DFT results

We ran r²SCAN on rhombohedral ordered Zr0.2Ti0.8N in R-3m, no. 166 and found that its density is 5.862 g/cm3, its mean NN distance is 2.139 angstrom, its a-axis length is 3.043 angstrom and its mean distance between the zirconium site and the 6 closest atoms is 2.252 angstrom.
When hexagonal GeSb2Te4 in R-3m, no. 166 is calculated with rVV10, the density is 6.024 g/cm3, the mean NN distance is 3.051 angstrom, the a-axis length is 4.361 angstrom, the c lattice constant is 41.49 angstrom and the mean distance between the antimony site and the 6 closest atoms is 3.148 angstrom. When GeSb2Te4 (R-3m) is measured, the density is 6.467 g/cm³ (stable, layered, calculated from lattice parameters) and a = 4.252, c = 41.13 Å (21-layer polytype, powder, X-ray diffraction).
When tetragonal ordered Cu2Sb0.5As0.5 in P4mm, no. 99 (+1% uniaxial strain along [100]) is calculated with PET-OMAD-S (machine-learned potential), the cell volume per atom is 14.9 Å3/atom.
When rhombohedral Ni2Ti2N3F3 in R3, no. 146 (+2% biaxial strain in the (0001) plane) is calculated with GGA-PBE (remark: doubtful), the conduction-band effective mass is 1.49 m₀.
We ran PET-MAD-S 1.6 (machine-learned potential) on WMoO6 in P4/mmm and found that its elastic tensor component C44 is 63.24 GPa.
We ran r²SCAN on La2Sc2InGa2N7 in Imm2 (on the lattice of Y2Sc2InGa2N7) and found that its mean NN distance is 2.158 angstrom and its mean distance between the lanthanum site and the 6 closest atoms is 2.416 angstrom.
When a sheet of SnSSe is calculated with HSE06@PBE, the calculated band gap is 1.59 eV.
We ran LDA on Hf2ZrS6 in C2/m and found that its harmonic mean of the directional hole effective masses is 0.606 m₀.
We ran GGA-PBEsol on MgZn3O4 in Amm2 (+2% uniaxial strain along [100]) and found that its cell volume per atom is 12.4 Å3/atom.
When hexagonal Ir in P6_3/mmc, no. 194 is calculated with r²SCAN, the cell volume per atom is 14.2 Å3/atom. Experimentally, Ir (Fm-3m) has a volume of 14.15 Å³/atom (diffraction).
We ran rigid-ion Morse (force field) on rutile GeO2 (+1.12% shear strain between [110] and [001]) (remark: without LO-TO splitting) and found that its highest phonon wavenumber at q = 0 (without LO–TO splitting) is 975 cm⁻¹. In the lab, unstrained GeO2 (rutile-type, P42/mnm) shows a highest zone-centre phonon of 873 cm⁻¹ (300 K, micro-Raman spectroscopy).
We ran GGA-PBEsol on c-BN (remark: doubtful: it includes the strain energy of another functional's geometry) and found that its energy relative to wurtzite is -17.09 meV/atom.
When tetragonal CdBe2Ge2 in P4/nmm, no. 129 is calculated with SCAN, the density of states within about 0.2 eV of the Fermi energy is 0.193 states/eV per atom.
When MnFe2O3 in Cmmm is calculated with PBE+U, the a-axis length is 4.526 angstrom, the unit cell dimension b is 12.81 angstrom and the c lattice constant is 4.525 angstrom.
When W3MoS8 in Pmm2 is calculated with PBE+D3(BJ), the cell volume per atom is 17.4 Å3/atom.
When trigonal ordered SnS0.5Se0.5 in P3m1, no. 156 is calculated with GGA-PBEsol, the density of states within about 0.2 eV of the Fermi energy is 0.127 states/eV per atom.